Computed values

Formula	Space group	Case	Functional	Average volume per atom [Å3/atom]	observed
rhombohedral LaYScAlO6	No. 146	(10-10) plane strained biaxially by +1.6%	r2SCAN	12	-
monoclinic Mo2CoS4	No. 12	(010) plane strained biaxially by +1%	PET-OMat-S (machine-learned potential)	16	unstrained Mo2CoS4 (C2/m): volume 15.82 Å³/atom (diffraction)
hexagonal La2TiN2S2	No. 187	-	PET-MAD-S 1.6 (machine-learned potential)	19	-
cubic AlIn3As4	No. 215	-	vdW-DF-C09	27	-
tetragonal Pb2SeTe	No. 123	-	PBE	33	-
delta′-NbN	P63/mmc	-	PET-OMAD-S (machine-learned potential)	11	volume 10.55 Å³/atom (diffraction)
PbSiF6	R-3	-	SevenNet-0 (machine-learned potential)	16	-
Fe4C2AsCl	P-6m2	-	r2SCAN	12	-
monoclinic Ag2BiAsS4	No. 12	-	PBEsol	20	-
trigonal Mo2Cr2CN3	No. 156	-	PBEsol	9	-
GaGe	F-43m	-	PBEsol	23	-
monoclinic WMoO6	No. 11	+1.5% strain applied along the [001] axis	MACE-MPA-0 (machine-learned potential)	15	-
hexagonal Hf3Si2	No. 194	-	PBE	22	-
rhombohedral WMoZn12	No. 166	(0001) plane strained biaxially by -1.5%	PW91	16	-
monoclinic ZnSiO3	No. 12	+1% strain applied along the [010] axis	PBE	10	unstrained ZnSiO3 (C2/c): volume 11.05 Å³/atom (diffraction)
Y2BiTaO7	Imma	-	PBE	14	-